Calculated properties

compound; space group; system; experiment; method; remark; result
AlBiLa2O6; #123; -; -; DFT-r2SCAN; doubtful; density of states at the Fermi level 0.241 states/eV per atom
LiSbO3; R-3; -; -; DFT-PBEsol; -; "lowest zone-center optical phonon frequency (negative if imaginary) 137.9 cm⁻¹; orientationally averaged electronic relative permittivity ε_r,∞ 3.656; directionally averaged long-wavelength refractive index 1.912; optical birefringence (extraordinary minus ordinary) -0.213"
cubic perovskite MgAgF3; -; -; -; GW (G0W0 from PBE); -; calculated direct band gap 5.787 eV
NbSe2; R-3m; -; -; LDA (VWN); -; "density of states N(E) averaged over approximately E_F ± 0.2 eV 0.594 states/eV per atom; ⟨v_F⟩ 4.737 10⁵ m/s"
As; #229; -; As (R-3m): bulk modulus = 41.2 GPa (single crystal, single-crystal X-ray diffraction in helium at room temperature); DFT-r2SCAN; -; compression modulus 89 GPa
Cu2LiNaSe2; #99; +1.5% axial strain in the [001] direction; -; DFT-PBEsol; -; "lattice parameter a 3.901 Å; length of lattice vector c 6.881 Å; mass per unit volume 4.995 g/cm³; mean nearest-neighbor separation 2.606 Å; shortest center-to-vertex distance in the Li coordination polyhedron 2.786 Å; longest Li–X distance (X = first-shell neighbor) 3.345 Å"
Ag2Na3; #123; -; -; DFT-PBE; -; average volume per atom 25 Å³ per atom
AlV4C3 MAX phase; #194; (0001) biaxial strain, ε_∥ = +4.5%, ε_⊥ = 0; -; WC; -; calculated VBM–CBM gap 0.0 eV
ThB12; #225; external pressure of 10 GPa; -; DFT-r2SCAN; -; average volume per atom 8 Å³ per atom
Ta3Al2C5; #12; -; -; DFT-r2SCAN; -; average volume per atom 11 Å³ per atom
Mo2Se3Te; #156; -; Mo2Se3Te (alloy, P63/mmc): optical gap = 1.42 eV (1 layer, photoluminescence peak); GW (G0W0 from PBE); doubtful; calculated VBM–CBM gap 0.8 eV
Al5P3As2; #119; -; -; PBE+D3; doubtful: it includes the strain energy of another functional's geometry; heat of formation -0.6 eV/atom
Sc3SnC; Pm-3m; -; a = 4.516 Å (cubic antiperovskite); DFT-PBEsol; -; "lattice parameter a 4.480 Å; mass per unit volume 4.906 g/cm³; mean nearest-neighbor separation 2.425 Å"
VNbTa2O10; #6; (100)-plane biaxial strain: -1%; -; PET-OMat-S (machine-learned potential); -; average volume per atom 14 Å³ per atom
GaIn3O6; #146; (0001)-plane biaxial strain: +2%; -; DFT-PBEsol; -; average volume per atom 12 Å³ per atom
Zn6MgO7; #44; -; -; DFT-PBE; -; "lattice parameter a 3.275 Å; lattice constant b 22.89 Å; length of lattice vector c 4.615 Å; mass per unit volume 5.073 g/cm³; mean nearest-neighbor separation 1.998 Å"
GeSe; -; freestanding sheet, at the lattice parameters of GeS; -; revPBE; -; ionization potential (IP) 4.1 eV
ZnMg2O3; #164; +0.8% axial strain in the [0001] direction; -; rigid-ion Morse (force field); -; average volume per atom 9 Å³ per atom
SnSi4Ge5; I-4m2; -1.5% biaxial strain in the (001) plane; -; PET-OMAD-S (machine-learned potential); -; "strain energy 3.572 meV atom⁻¹; mean in-plane stress σ_∥ (positive = tensile) -1.740 GPa"
PdSi; F-43m; -; -; DFT-PBE; -; "density of states N(E) averaged over approximately E_F ± 0.2 eV 0.451 states/eV per atom; ⟨v_F⟩ 9.528 10⁵ m/s; relative total energy (P213 phase taken as zero) 326.4 meV atom⁻¹"
CdI2-type HfS2; -; -; band gap = 2.02 eV (300 K, transmittance and thermoreflectance); DFT (LDA); -; calculated VBM–CBM gap 0.6 eV
SnTiHf2O8; #111; -; -; PBEsol+U; -; calculated VBM–CBM gap 3.2 eV
WFe2; P63/mmc; -; -; DFT-PBEsol; doubtful; "density of states N(E) averaged over approximately E_F ± 0.4 eV 1.178 states/eV per atom; spin polarization near E_F 6.10 %; maximum local spin moment 0.992 Bohr magnetons"
TiZrBa2O6; #25; +1.5% axial strain in the [001] direction; -; DFT-PBEsol; -; electron effective mass 0.71 m₀
BaSi; #63; (001)-plane biaxial strain: +3%; -; rSCAN; -; density of states N(E) averaged over approximately E_F ± 0.2 eV 0.317 states/eV per atom
AlVO3; #148; -; -; DFT-PBEsol; -; heat of formation -2.7 eV/atom
rock-salt PbS; -; +1% axial strain in the [110] direction; unstrained PbS (Fm-3m): volume = 26.15 Å³/atom (diffraction); PET-OMAD-S (machine-learned potential); -; average volume per atom 26 Å³ per atom
AlGaAs2; #8; atomic ordering with Cm symmetry; -; DFT-PBE; -; total energy with respect to the Pmn21-ordered phase 0.046 meV atom⁻¹
WMoAl10; P312; -0.75% uniaxial strain along [1-100]; -; DFT-r2SCAN; -; "lattice parameter a 4.840 Å; length of lattice vector c 8.841 Å; mass per unit volume 5.066 g/cm³; mean nearest-neighbor separation 2.734 Å; shortest center-to-vertex distance in the Al coordination polyhedron 2.729 Å; longest Al–X distance (X = first-shell neighbor) 2.839 Å"
VAlTe4; #187; at the lattice parameters of GaVTe4; -; DFT (LDA); -; "density of states N(E) averaged over approximately E_F ± 0.2 eV 0.794 states/eV per atom; spin polarization near E_F -28.75 %; maximum local spin moment 0.673 Bohr magnetons"
PbGeS2; #26; -; -; DFT-PBE; doubtful: it includes the strain energy of another functional's geometry; heat of formation -0.4 eV/atom
TaV2MoO6; R3; +1% uniaxial strain along [0001], other dimensions held; -; DFT-PBE; -; "mean nearest-neighbor separation 2.014 Å; shortest center-to-vertex distance in the Ta coordination polyhedron 2.078 Å; longest Ta–X distance (X = first-shell neighbor) 2.153 Å"